Calculated properties

Al8P7As in Cm
functional: MACE-MPA-0+D3(BJ) (machine-learned potential)
arithmetic mean of the Voigt and Reuss shear moduli: 42.87 GPa
E_Hill: 112.7 GPa
VRH Poisson's ratio: 0.315
calculated Vickers hardness (empirical relation): 6.473 GPa
longitudinal sound velocity v_l (polycrystalline): 7.842 km s⁻¹
polycrystalline shear wave velocity: 4.076 km s⁻¹

Nb3AsP2 in Imm2, uniaxial strain ε = -2% along [100]
functional: GGA-PBE
a: 3.318 Å
lattice constant b: 3.407 Å
cell parameter along the c axis: 34.93 Å
volumetric mass density: 6.992 g/cc
mean distance to the closest neighbouring atom: 2.556 Å
minimum first-shell distance around Nb: 2.537 Å

cubic magnesium germanide
functional: CHGNet 0.3.0 (machine-learned potential)
longitudinal sound velocity v_l (polycrystalline): 5.268 km s⁻¹
polycrystalline shear wave velocity: 2.252 km s⁻¹
θ_D from elastic constants: 270.1 K
observed: Debye temperature 492 K (from elastic constants measured by sound velocities at 80-300 K)

Ga3AlPAs3 in Amm2, uniaxial strain ε = -0.8% along [010]
functional: DFT-LDA
V/N: 21.5 Å³ per atom

Zr3As in P63/mmc
functional: PET-OMAD-S (machine-learned potential)
lowest optical-branch frequency at the BZ center (negative for an imaginary mode): 13.36 cm^-1

Pt-Cu compound Pt3Cu in Pmmm, P = 10 GPa
functional: MEAM (force field)
remark: without LO-TO splitting
highest-frequency Γ mode without LO–TO splitting: 208 cm^-1

MoSSe in P-6m2
functional: DFT-LDA
V/N: 18.3 Å³ per atom

TiBrCl in P4/nmm
functional: GGA-PBEsol
maximum spin magnetic moment on a single atom: 1.622 μ_B

RuCrCoSi (ruthenium chromium cobalt silicide) in F-43m
functional: GGA-PBEsol
total magnetic moment per atom: 0.75 Bohr magnetons per atom

orthorhombic barium titanate, biaxial ε_∥ = -0.5%, (001) plane
functional: GGA-PBE
maximum first-shell O–neighbour separation r_max: 1.996 Å
strain component in the direction normal to (001): 0.256 %

AgSe (silver selenide) in Cccm
functional: DFT-LDA
electronic DOS in a window of about ±0.4 eV centered on the Fermi energy: 0.357 states/eV per atom
energy difference ΔE with respect to the C2/c phase: 61.55 meV/atom

ScNbO4 (scandium niobate) in P-4m2
functional: PET-OMAD-S (machine-learned potential)
V/N: 10.4 Å³ per atom

zinc-blende cadmium selenide, uniaxial strain ε = -1.5% along [001]
functional: GGA-PBE
ΔE vs. the undeformed cell: 0.559 meV/atom
uniaxial tensile stress (negative in compression): -0.353 GPa

MgZn4CuO6 (magnesium zinc copper oxide) in P3m1
functional: GGA-PBE
formation energy per atom: -1.44 eV/atom

spinel cadmium indium sulfide
functional: GGA-PBEsol
remark: doubtful
⟨ε_∞⟩: 7.323
directionally averaged long-wavelength refractive index: 2.706
observed: electronic permittivity 6.5, refractive index 2.55

WVO4 (tungsten vanadium oxide) in P2/m
functional: RPBE
electronic DOS in a window of about ±0.4 eV centered on the Fermi energy: 0.451 states/eV per atom
maximum spin magnetic moment on a single atom: 1.660 μ_B